Pd5InSe2 (palladium indium selenide) (I4/mmm)
functional: r2SCAN+rVV10
calculated band gap: 0.00 eV

BaSr2Ti2O7 (barium strontium titanium oxide) (I4/mmm)
functional: GW (G0W0@r2SCAN)
calculated band gap: 3.66 eV

FeCuP6 (iron copper phosphide) (C2/m)
functional: HSE06
calculated band gap: 0.00 eV

ordered SnSe0.5S0.5 (P2_1/m)
functional: HSE06
calculated band gap: 0.94 eV

YLa2SbO7 (Imma)
functional: HSE06
calculated band gap: 4.53 eV

C19H18ClNO (P-1)
functional: HSE06
calculated band gap: 3.69 eV

intermetallic CuAu3Ga (P-1)
functional: r2SCAN
calculated band gap: 0.00 eV

KB3N2H12 (Cmcm)
functional: r2SCAN
calculated band gap: 5.82 eV

C4H7AgN2O3 (C222_1)
functional: r2SCAN+rVV10
calculated band gap: 3.81 eV

C6H6N2O3 (P-1)
functional: HSE06
calculated band gap: 4.40 eV

CsPbAs (cesium lead arsenide) (R3m)
functional: HSE06
calculated band gap: 0.75 eV

intermetallic ScIr5Al4 (P4/mmm)
functional: r2SCAN
calculated band gap: 0.00 eV

Ca4ScNb3N8 (calcium scandium niobium nitride) (R-3m)
functional: r2SCAN
calculated band gap: 0.00 eV

Fe6Ga2C (iron gallium carbide) (P4/mmm)
functional: r2SCAN
calculated band gap: 0.00 eV

Ba3PtO6 (barium platinum oxide) (C2/m)
functional: r2SCAN
calculated band gap: 0.00 eV

La2CoCrO6 (lanthanum cobalt chromium oxide) (P2_1/c)
functional: HSE06
calculated band gap: 2.98 eV

intermetallic MgPt4Ga2Al (R-3m)
functional: r2SCAN
calculated band gap: 0.00 eV

Sc6Cs4CCl13 (I4_1/amd)
functional: HSE06
calculated band gap: 0.31 eV

C12H8F6O3 (P-1)
functional: HSE06
calculated band gap: 4.20 eV

SrTbCuSe3 (strontium terbium copper selenide) (Cmcm)
functional: HSE06
remark: 4f levels left out
calculated band gap: 1.85 eV

PtCu2Y2Sr2BaO10 (Cm)
functional: r2SCAN+U
calculated band gap: 1.86 eV

cotunnite-type SnCl2
functional: r2SCAN+rVV10
calculated band gap: 3.37 eV
measured: band gap = 3.9 eV (300 K, diffuse reflectance)

C16H10O6 (P2_1/c)
functional: r2SCAN+rVV10
calculated band gap: 3.76 eV

Ca2NF (R-3m)
functional: HSE06
calculated band gap: 3.10 eV